When HfTiMo₂Si₄ (Pmm2) is calculated with rVV10, the density of states within about 0.4 eV of the Fermi level is 0.585 states/eV per atom.
We ran DFT (r2SCAN) on HfMo₂ (Fd-3m) and found that its density of states within about 0.4 eV of the Fermi level is 0.527 states/eV per atom.
When a P_Ge center in Si₃CGe₂ (Imm2) (10% P) is calculated with DFT (PBEsol), the density of states within about 0.4 eV of the Fermi level is 0.113 states/eV per atom.
When a Pd_Rh center (next to 6 Rh and 6 Ti) in Ti₃Rh₅ (Pbam) (10% Pd) is calculated with DFT (r2SCAN) (remark: doubtful: the average over energy may be far from the value at the Fermi level itself, and can even change the other way), the density of states within about 0.4 eV of the Fermi level is 0.485 states/eV per atom.
We ran DFT (PBEsol) on CeB₂C₂ (P4/mbm) (remark: doubtful: the run may have ended in a false, metastable or unconverged electronic or spin state) and found that its density of states within about 0.4 eV of the Fermi level is 0.636 states/eV per atom and its largest spin moment on one atom is 0.000 μB. Experimentally, CeB2C2 (P4/mbm) has an ordered moment of 1.5 μB (for Ce, 4.7 K, neutron powder diffraction).
We ran DFT (PBEsol) on As substituting for Si (next to 3 Mn and 6 Sc) in ScMnSi (P-62m) (11.1% As) and found that its density of states within about 0.4 eV of the Fermi level is 0.615 states/eV per atom, its spin polarisation near the Fermi level is -25.05 %, its net spin moment of the cell is 17.86 μB and its largest spin moment on one atom is 2.178 μB.
When TaTi3Si4 (Pmmm) is calculated with DFT (PBE), the density of states within about 0.4 eV of the Fermi level is 0.581 states/eV per atom.
We ran LAK on D022 tantalum trialuminide and found that its density of states within about 0.4 eV of the Fermi level is 0.161 states/eV per atom.
When HfTiSe₂Te₂ (P3m1) is calculated with PBE+D3(BJ) (remark: doubtful), the density of states within about 0.4 eV of the Fermi level is 0.344 states/eV per atom.
We ran DFT-LDA on Ga substituting for Al (10-fold site) in CaCoAuAl9 (P-6m2) (1 in 18) and found that its density of states within about 0.4 eV of the Fermi level is 0.348 states/eV per atom.
When ordered Sn₀.₀₆₂₅Ge₀.₉₃₇₅ (Cm) is calculated with DFT (PBE), the density of states within about 0.4 eV of the Fermi level is 0.079 states/eV per atom.
We ran SCAN on a neutral v_Ni center in Cu₇Ni (Fm-3m) (32-atom cell) and found that its density of states within about 0.4 eV of the Fermi level is 0.363 states/eV per atom.